Calculations on the Ba-Ca-Au-Ga compound BaCaAuGa [R3m] with PET-OMAD-S (machine-learned potential) yield an elastic stiffness constant C44 of 7.05 GPa, a ν_H of 0.330, a speed of sound (longitudinal, polycrystalline) of 2.696 km s⁻¹, a speed of sound (shear waves, polycrystal) of 1.360 km s⁻¹ and a θ_D from the mean sound velocity of 141.6 K.
With PET-OMat-S (machine-learned potential), we obtain for the copper mercury gallium selenide CuHg2GaSe4 [I-42m] (remark: without LO-TO splitting) a highest-frequency Γ mode without LO–TO splitting of 210 cm^-1.
With r²SCAN, we obtain for the cobalt silicide Co3Si [Fm-3m] an E_form of -0.26 eV/atom.
Calculations on InGaAlVAs4 [Pm] (under uniaxial strain of +1.6% in the [100] direction) with GGA-PBEsol yield a lowest zone-center optical phonon frequency (negative if imaginary) of 39.10 cm^-1.
With HSE, we obtain for the Sc-Pt-Zn compound ScPtZn [Cmcm] a calculated energy gap of 0.00 eV.
Calculations on KTlAu4Nb2S8 [Pm] with HSE yield a calculated energy gap of 2.18 eV.
Calculations on the Ta-Co-Al compound Ta2CoAl3 [R-3m] (+1% strain along the [11-20] axis, no transverse cell relaxation) with GGA-PBEsol yield a DOS within ~0.2 eV of E_F of 0.793 states/eV per atom, a total energy per atom referenced to zero strain of 1.477 meV atom⁻¹ and a uniaxial normal stress (compression negative) of 3.183 GPa.
Calculations on the Pd-Cd-Au compound PdCdAu2 [F222] with GGA-PBEsol yield a cell volume per atom of 16.7 Å³ per atom.
Calculations on Sc3In3AlGaN8 [P2/m] with r²SCAN yield a Ga–neighbour distance averaged over the 6 closest atoms of 2.204 Å and an Al–neighbour distance averaged over the 6 closest atoms of 2.149 Å.
Calculations on hafnium diselenide [R-3m] with HISS yield a calculated E_g^dir of 2.642 eV. When HfSe2 (1T, P-3m1) is measured, the smallest direct gap is 2.02 eV (reflectivity).
Calculations on MgMn2Se2Te [Imm2] with r²SCAN+rVV10 (remark: not the ground state) yield a hole effective mass m_h* harmonically averaged over directions of 0.337 mₑ and a largest single-site spin moment (m_max) of 4.508 Bohr magnetons.
Calculations on ZrNb3C3 [R3m] with GGA-PBEsol yield an E_form of -0.63 eV/atom.
With HSE03, we obtain for the gallium aluminum arsenide Ga2Al3As5 [Cm] a calculated E_g^dir of 1.984 eV, a hole effective mass m_h* harmonically averaged over directions of 0.205 mₑ, a G_H of 44.98 GPa, an E_VRH of 112.0 GPa, a ν_H of 0.245 and a H_V (empirical estimate) of 6.792 GPa.
Calculations on ScGeTe [P4/nmm] with GGA-PBEsol yield an elastic stiffness constant C33 of 113.0 GPa, an elastic stiffness constant C44 of 37.76 GPa, an isotropically averaged Drude plasma energy of 5.385 eV, an ab-plane unscreened plasma frequency of 6.035 eV, a free-carrier plasma energy in the c direction of 3.762 eV and a product of resistivity and electron mean free path, averaged over directions of 12.64 10⁻¹⁶ Ω m².
With HSE, we obtain for dicalcium germanide [Fm-3m] a cell volume per atom of 31.1 Å³ per atom. Experimentally, Ca2Ge (P63mc) has a volume of 31.39 Å³/atom (diffraction).
Calculations on KNaTa2O6 [Fm-3m] (-1.5% biaxial strain in the (001) plane) with GGA-PBEsol (remark: without LO-TO splitting) yield a highest-frequency Γ mode without LO–TO splitting of 991 cm^-1.
With vdW-DF2, we obtain for the cesium mercury selenide Cs2HgSe [Fm-3m] (remark: doubtful) a hole effective mass m_h* harmonically averaged over directions of 1.325 mₑ.
With BEEF-vdW, we obtain for VAsO5 [P4/nmm] a calculated energy gap of 1.67 eV.
Calculations on Fr2AgAsCl6 [Fm-3m] with MS-B86bl yield a cell volume per atom of 30.9 Å³ per atom.
With GGA-PBEsol, we obtain for the sodium gallium tin oxide NaGaSnO4 [I-4] a bulk modulus K of 40 GPa.
Calculations on the magnesium mercury zinc selenide Mg2HgZn5Se8 [P3m1] (+3% strain along the [11-20] axis, no transverse cell relaxation) with SevenNet-0 (machine-learned potential) (remark: without LO-TO splitting) yield a highest-frequency Γ mode without LO–TO splitting of 270 cm^-1.
With GGA-PBEsol, we obtain for the iron cobalt antimonide FeCo2Sb [I4/mmm] ((001) in-plane biaxial strain of -1.5%, no out-of-plane cell relaxation) a DOS within ~0.2 eV of E_F of 1.094 states/eV per atom, a mean Fermi velocity ⟨v_F⟩ of 2.434 10⁵ m/s, a spin polarisation in the vicinity of the Fermi level of -45.89 %, a largest single-site spin moment (m_max) of 2.615 Bohr magnetons, a total energy per atom referenced to zero strain of 7.147 meV atom⁻¹ and a direction-averaged in-plane stress σ_ip (positive for tension) of -5.625 GPa.
With r²SCAN50, we obtain for AlSiCN [P3m1] ((0001) in-plane biaxial strain of -2.4%) a calculated E_g^dir of 8.377 eV.
Calculations on wolframite-type scandium tantalate [P2/c] (under uniaxial strain of -2% in the [100] direction) with revPBE0+SOC yield a calculated energy gap of 6.55 eV.